We ran DFT (r2SCAN) on tetragonal In₂S₂Te [I4₁md] and found that its calculated maximum gap around the Fermi energy is 1.989 eV and its calculated highest occupied to lowest unoccupied eigenvalue gap is 1.989 eV.
When a (001)-oriented orthorhombic Mg₃SSe₂ surface [Immm] (slab thickness = 11.4 Å) is calculated with DFT (PBEsol), the electron affinity χ is 3.8 eV.
We ran r²SCAN+SOC on a neutral Sn vacancy in Ca4SnP [P4/mmm] (24-atom cell, from the pure elements) (remark: doubtful: it includes the strain energy of another functional's geometry) and found that its formation energy E_f is 3.6 eV.
When a (001)-oriented monoclinic Ag₂Al surface [C2/c] (slab thickness = 9.2 Å) is calculated with hybrid DFT (HSE06), the calculated VBM–CBM gap is 0.0 eV.
When neutral Va_O (next to 1 Al and 3 Mg) in rhombohedral MgLuAlO₄ [R3m] (28-atom cell, chemical potentials of the pure elements) is calculated with DFT (r2SCAN), the formation energy E_f is 6.9 eV.
We ran SevenNet-0 (machine-learned potential) on Ag_Hf in monoclinic HfGeO₄ [C2/c] (1 in every 4 substituted) and found that its ΔE_sub is 13.5 eV.
We ran DFT (r2SCAN) on Ir substituting for Sr in tetragonal SrHfO3 [I4/mcm] (1 in 6) and found that its ΔE_sub is 10.7 eV.
We ran DFT (PBEsol) on Sr substituting for Ba (site 1 of 2) in Ba3Hf2InO9 [P-3m1] (1 in 6) and found that its near-Fermi-level density of states (DOS, window half-width ≈ 0.4 eV) is 0.754 states/eV per atom.
When Zn_Ga in orthorhombic Y₃GaS₆ [Cmc2₁] (1 in every 4 substituted) is calculated with r²SCAN+D3(BJ)-ATM, the calculated maximum gap around the Fermi energy is 2.385 eV and the calculated highest occupied to lowest unoccupied eigenvalue gap is 0.000 eV. As measured, undoped Y3GaS6 (Cmc21) has a band gap of 2.88 eV (powder, optical absorption edge).
We ran DFT (PBEsol) on N_O (3-fold site) in rhombohedral TbC₃O₆H₃ [R3m] (16.7% N-doped) and found that its cell parameter a is 10.49 Å, its lattice constant c is 3.799 Å, its mean distance between the dopant and the closest atom is 1.273 Å and its lattice volume change on a per-atom basis is -2.171 %.
We ran PBEsol+D3 on monoclinic BaGa₄O₇ [C2/c] and found that its calculated maximum gap around the Fermi energy is 2.430 eV and its calculated highest occupied to lowest unoccupied eigenvalue gap is 2.430 eV.
We ran DFT (r2SCAN) on a (110)-oriented tetragonal ScHfCoZn surface [P4mm] (slab thickness = 4.5 Å) and found that its calculated VBM–CBM gap is 0.0 eV.
We ran hybrid DFT (HSE06) on Re substituting for Ge (site 1 of 3) in CaGe2O5 [P-1] (1 in 8) and found that its ΔE_sub is 1.1 eV.
We ran WC on a (100)-oriented orthorhombic Pd₂In surface [Pnma] (slab thickness = 5.6 Å) and found that its work function φ is 4.3 eV.
We ran DFT (r2SCAN) on a (100)-oriented tetragonal Cu₂GaAsSe₄ surface [I4̄2m] (slab thickness = 14.2 Å) and found that its electron affinity χ is 4.6 eV.
When a (100)-oriented tetragonal Cs₂GeI₄ surface [I4/mmm] (slab thickness = 5.8 Å) is calculated with HSEsol, the calculated VBM–CBM gap is 2.2 eV.
We ran DFT (r2SCAN) on tetragonal Mo₃Ge₂Si₄ [I4/mmm] and found that its near-Fermi-level density of states (DOS, window half-width ≈ 0.4 eV) is 0.128 states/eV per atom.
When a (112̄0)-oriented hexagonal CoCu₂ surface [P6̄m2] (slab thickness = 6.2 Å) is calculated with DFT (PBEsol), the work function φ is 4.6 eV.
We ran GAM on a (112̄0)-oriented rhombohedral Ca₄Ag₂ZnGa surface [R3̄m] (slab thickness = 7.7 Å) and found that its work function φ is 3.1 eV.
We ran DFT (PBEsol) on a (100)-oriented orthorhombic BaNb₂O₆ surface [Pbam] (slab thickness = 6.1 Å) and found that its γ_surf is 0.8 J/m2.
We ran DFT (LDA) on MgYZn4 [P6/mmm] and found that its near-Fermi-level density of states (DOS, window half-width ≈ 0.4 eV) is 0.489 states/eV per atom.
We ran hybrid DFT (HSE06) on monoclinic Cu₂AlGaSe₂Te₂ [C2] and found that its E_form is -0.6 eV per atom.
When Ni2CuSn [Fm-3m] is calculated with DFT (r2SCAN), the near-Fermi-level density of states (DOS, window half-width ≈ 0.4 eV) is 0.559 states/eV per atom.
When a (101)-oriented tetragonal Co₅Ga₄Al surface [P4/mmm] (slab thickness = 11.1 Å) is calculated with DFT (PBEsol), the γ_surf is 2.6 J/m2.
When a (100)-oriented tetragonal RbLiSe surface [P4/nmm] (slab thickness = 20.5 Å) is calculated with hybrid DFT (HSE06), the VBM depth below vacuum is 4.5 eV.
We ran DFT (PBEsol) on tetragonal Ca₈As₅P [I4̄] and found that its near-Fermi-level density of states (DOS, window half-width ≈ 0.4 eV) is 0.641 states/eV per atom.
When Ge_Bi in rhombohedral Sc₄C₂Bi [R3̄m] (1 in every 4 substituted) is calculated with optB88-vdW, the near-Fermi-level density of states (DOS, window half-width ≈ 0.4 eV) is 0.585 states/eV per atom.
We ran MACE-MPA-0 (machine-learned potential) on a nanosheet of trigonal Li₂ReBr₆ [P3̄1m] (number of layers: 1) (remark: not the ground state; doubtful: it includes the strain energy of another functional's geometry) and found that its E_form is -1.0 eV per atom.
We ran DFT (PBEsol) on V substituting for Zr in ZrPdSi [Pnma] (1 in 8) and found that its ΔE_sub is 1.9 eV.
We ran v2-sregTM on neutral Hᵢ in cubic YbCu₄Cd [F4̄3m] (supercell of 24 atoms) (remark: doubtful) and found that its near-Fermi-level density of states (DOS, window half-width ≈ 0.4 eV) is 0.439 states/eV per atom.
We ran hybrid DFT (HSE06) on Au_Ag (site 4 of 7) in orthorhombic Pd₃Ag₁₃ [Amm2] (1 in every 26 substituted) (remark: doubtful: it includes the strain energy of another functional's geometry) and found that its ΔE_sub is -0.2 eV.
We ran hybrid DFT (HSE06) on a neutral In vacancy (site 2 of 2) in In3AlP4 [I-42m] (32-atom cell, from the pure elements) (remark: doubtful: it includes the strain energy of another functional's geometry) and found that its formation energy E_f is 5.0 eV.